DFT results

## L10 FePt, at 6 GPa
HSE results
volume per atom: 13.8 A^3/atom
measured: FePt (P4/mmm) at ambient pressure: volume 13.70 Å³/atom (diffraction)

## CoPtMn (space group Imm2)
PBEsol+DMFT results
highest long-lived on-site d-electron moment in the paramagnetic (PM) phase: 2.937 Bohr magnetons
largest instantaneous d-shell moment m_inst: 3.291 Bohr magnetons

## calcium copper silicide CaCu₃Si (space group I4mm), on the lattice of CaPt3Si
GGA-PBEsol results
phonon resistivity ρ_ph perpendicular to c at T = 300 K: 23.51 μΩ cm
c-axis resistivity due to electron-phonon scattering at 300 K: 19.55 μΩ cm
λ_ep: 0.583
mean free path of electrons at 300 K: 5.197 nm

## La₂Ru₃Pt intermetallic (space group R3̄m)
PBEsol+DMFT results
highest long-lived on-site d-electron moment in the paramagnetic (PM) phase: 0.155 Bohr magnetons
largest instantaneous d-shell moment m_inst: 1.563 Bohr magnetons
effective mass enhancement: 1.222

## scandium gallium nitride Sc₅GaN₆ (space group P2/m)
LDA results
calculated E_g^dir: 0.203 eV

## magnesium selenide MgSe (space group R3m)
HSE results
calculated E_g^dir: 3.610 eV
measured: MgSe (zinc blende, F-43m): band gap 4.05 eV (300 K)

## Ag₂SbTe (space group P6̄m2)
GGA-PBEsol results
remark: doubtful
average Fermi velocity: 8.024 10⁵ m/s

## PoO₂ (space group Fm3̄m), +1% biaxial strain in the (001) plane
HSE results
volumetric mass density: 9.883 g/cm3
mean NN distance: 2.360 angstrom
minimum distance from Po to its nearest neighbors: 2.360 angstrom
longest Po–X distance (X = first-shell neighbor): 2.360 angstrom
strain perpendicular to the (001) plane: -0.541 %
measured: unstrained PoO2 (cubic, Fm-3m): density 8.9 g/cm³ (298 K)

## copper gallium selenide CuGaSe₂ (space group Pm), at 0.5 GPa
rVV10 results
volume per atom: 21.8 A^3/atom
measured: CuGaSe2 (I-42d) at ambient pressure: volume 21.76 Å³/atom (293 K, diffraction)

## Cu₂MgSiSe₂Te₂ (space group Fmm2)
GGA-PBEsol results
formation energy: -0.36 eV atom⁻¹

## Mg₂PAs₃ (space group Cmc2₁)
r²SCAN results
volume per atom: 24.4 A^3/atom

## Ag2CdSiSe4 (space group Pmn21)
sX-LDA results
calculated bandgap: 1.25 eV